Task: estimate the PBEsol result for InGaAlP3 (P3m1) (on the lattice of InGaAlAs3).
Answer: mean nearest-neighbour distance 2.490 Å and mean distance d_avg of the 4 nearest atoms from the P site 2.519 Å

Task: estimate the AM05 result for La2YLuO6 (P3m1) (+1% uniaxial strain along [0001], other dimensions held).
Answer: calculated lowest direct bandgap 4.190 eV

Q: What does rigid-ion Morse (force field) give for MgZnO2 (R-3m) (-2% uniaxial strain along [1-100])?
A: The volume is 9 Å³ per atom.

Task: estimate the TASK result for GaAl2As3 (I-4m2).
Answer: electron effective mass 0.20 m0

Task: estimate the HSE06 result for a sheet of MoS3 (-0.5% biaxial strain in its plane) (remark: doubtful: the cell may not be fully relaxed).
Answer: calculated lowest direct bandgap 1.513 eV

Task: estimate the PBE+U result for Sc2CrO5 (Cmc21).
Answer: volume 13 Å³ per atom

Task: estimate the PBEsol result for Ti2GaAl (Cmmm).
Answer: min. optical phonon freq. at Γ (imag. as negative) 125.6 cm-1

Task: estimate the MS2 result for CoNiCu2 (Pmmm).
Answer: magnetic moment per atom 0.6 Bohr magnetons per atom

Task: estimate the PBEsol result for TaNbC2 (Fd-3m).
Answer: density of states N(E) averaged over approximately EF ± 0.4 eV 0.330 states/eV per atom

Task: estimate the PBE result for YPd3Ge (P4mm).
Answer: enthalpy of formation -0.8 eV atom⁻¹

Task: estimate the r2SCAN+D3(BJ)-ATM result for Ruddlesden-Popper Ba3Zr2S7 (I4/mmm) (-0.8% biaxial strain in the (001) plane).
Answer: volume 26 Å³ per atom
Experiment gives unstrained Ba3Zr2S7 (I4/mmm) a volume of 26.55 Å³/atom (295 K, diffraction).

Task: estimate the PBE result for filled skutterudite CaOs4Sb12.
Answer: density of states N(E) averaged over approximately EF ± 0.4 eV 0.526 states/eV per atom

Q: What does PBE give for BaCaAl7Ga (P2) (-2% biaxial strain in the (010) plane)?
A: The calculated bandgap is 0.0 eV.

Task: estimate the PBE result for SnSi2O6 (C2).
Answer: calculated lowest direct bandgap 3.476 eV

Task: estimate the r2SCAN result for In2S3 (Cc).
Answer: min. optical phonon freq. at Γ (imag. as negative) 35.59 cm-1

Task: estimate the PET-OMat-S (machine-learned potential) result for Cd2BiAsSe6 (P31m).
Answer: GH 6.25 GPa, Young's modulus (Voigt–Reuss–Hill average) 17.31 GPa, elastic stiffness coefficient c11 47.86 GPa, elastic stiffness coefficient c12 28.59 GPa, elastic stiffness coefficient c13 14.86 GPa and elastic stiffness coefficient c33 28.69 GPa

Q: What does PET-OMat-S (machine-learned potential) give for Mg6As3Bi (R-3m) (-0.75% biaxial strain in the (0001) plane)?
A: The volume is 26 Å³ per atom.

Task: estimate the LDA result for InGa2PBi2 (I-4m2) (+3% biaxial strain in the (001) plane, other dimensions held).
Answer: density of states N(E) averaged over approximately EF ± 0.2 eV 0.175 states/eV per atom

Task: estimate the GW (G₀W₀@LDA) result for alpha-CsCl (Pm-3m) (-1.5% biaxial strain in the (001) plane).
Answer: calculated bandgap 7.8 eV
Measurements on unstrained CsCl (CsCl type, Pm-3m) find a band gap of 8.3 eV (mostly low-temperature values).

Task: estimate the PBEsol result for GaAlSb2 (R3m) (remark: without LO-TO splitting).
Answer: highest phonon wavenumber at q = 0 (without LO–TO splitting) 317 cm-1

Task: estimate the PBEsol result for HfWTi2O8 (Cmm2).
Answer: magnetic moment per atom 0.1 Bohr magnetons per atom

Task: estimate the HSE06@PBE result for InAlN2 (Pmc21) (+1.6% biaxial strain in the (001) plane).
Answer: calculated lowest direct bandgap 2.260 eV
As measured, Al0.5In0.5N (alloy, wurtzite, P63mc) has an optical gap of 2.56 eV (film, sputtered on sapphire, degenerate n-type 10^20-10^21 cm-3, Burstein-Moss shifted).

Task: estimate the MS2 result for Ti2PdCoSi4 (Pm).
Answer: density of states N(E) averaged over approximately EF ± 0.2 eV 0.344 states/eV per atom

Q: What does PBE give for CuNb2MoCo8 (P-4m2) (on the lattice of TiNb2MoCo8)?
A: The calculated bandgap is 0.0 eV.